Calculated properties

r2SCAN run on Cr3Si (Pm-3n) finished: D(EF) = 0.651 states/eV per atom, modulus of rigidity (Hill average) = 171.2 GPa, VRH Young's modulus = 423.7 GPa, elastic modulus C11 = 528.1 GPa, elastic modulus C12 = 138.7 GPa, elastic modulus C44 = 157.2 GPa; vs expt.: shear modulus = 137 GPa, Young's modulus = 351 GPa, C11 = 415.5 GPa (single crystal, ultrasonic wave speeds), C12 = 98.7 GPa, C44 = 128.7 GPa (single crystal, ultrasonic wave speeds)
r2SCAN run on ordered GeS0.5Se1.5 (C2, No. 5), (001) biaxial strain, ε = -2.4% finished: distance from Se to its farthest first-shell neighbor = 2.369 Å, out-of-plane strain normal to (001) = 2.534 %
rigid-ion Morse (force field) run on baddeleyite (ZrO2), (010) biaxial strain, ε = -0.8% finished: strain energy Es = 1.165 meV/atom, direction-averaged in-plane stress σip (positive for tension) = -2.082 GPa
SCAN run on ordered NiSe0.5Te0.5 (P-3m1, No. 164), fixed Cr2SeTe cell finished: net magnetic moment μ = 0.23 Bohr magnetons per atom
PET-OMAD-S (machine-learned potential) run on alpha-Sn (Fd-3m, No. 227) (remark: without LO-TO splitting) finished: top zone-centre optical mode = 183 cm^-1; vs expt.: Sn (alpha-Sn, diamond structure, Fd-3m): highest zone-centre phonon = 197 cm⁻¹ (film, Raman spectroscopy)
PBE run on ordered NiGe0.125Si0.875 (Pm, No. 6), +1.2% strain applied along the [001] axis finished: distance from Ge to its farthest first-shell neighbor = 2.722 Å, avg. transverse strain εT = -0.348 %
PBEsol run on ordered Zr0.5Hf0.5C (Pmmn, No. 59) finished: D(E) averaged from about 0.2 eV below to about 0.2 eV above EF = 0.145 states/eV per atom
PET-MAD-S 1.6+D3(BJ) (machine-learned potential) run on TiZrS4 (P3m1), +1.5% uniaxial strain along [11-20] finished: strain energy Es = 1.835 meV/atom, uniaxial stress σ (positive in tension) = 1.851 GPa
HSE06@PBE run on Mg4GeSnO8 (P3m1) finished: calculated E_gap = 4.39 eV
r2SCAN run on C40 TaGe2, -1.5% strain applied along the [0001] axis finished: D(E) averaged from about 0.2 eV below to about 0.2 eV above EF = 0.345 states/eV per atom
SevenNet-0 (machine-learned potential) run on CoNiCu2 (Imm2), +1.5% uniaxial strain along [001] finished: strain energy Es = 1.228 meV/atom, uniaxial stress σ (positive in tension) = 2.329 GPa
PBE run on CeCuGeH (P-3m1) finished: modulus of rigidity (Hill average) = 61.38 GPa, VRH Young's modulus = 149.7 GPa, elastic modulus C11 = 196.3 GPa, elastic modulus C12 = 57.46 GPa, elastic modulus C13 = 50.84 GPa
PBE run on MgAg2Al (Fm-3m, No. 225) finished: D(E) averaged from about 0.2 eV below to about 0.2 eV above EF = 0.211 states/eV per atom, ⟨vF⟩ = 13.30 10⁵ m/s, modulus of rigidity (Hill average) = 29.91 GPa, VRH Young's modulus = 79.88 GPa, elastic modulus C11 = 96.18 GPa, elastic modulus C12 = 73.09 GPa
PBE run on InGaAlSb3 (Imm2, No. 44) (remark: doubtful: it includes the strain energy of another functional's geometry) finished: total energy per atom with respect to the Cm (form 1) polymorph = 1.24 meV/atom
PBE run on NaHSeO4 (P21/c), on the lattice of NaHSO4 (remark: doubtful) finished: direction-averaged hole mass mh (harmonic mean) = 5.952 mₑ
LDA+U run on LiBiV4O12 (P-1), at 10 GPa finished: CBM effective mass = 1.30 mₑ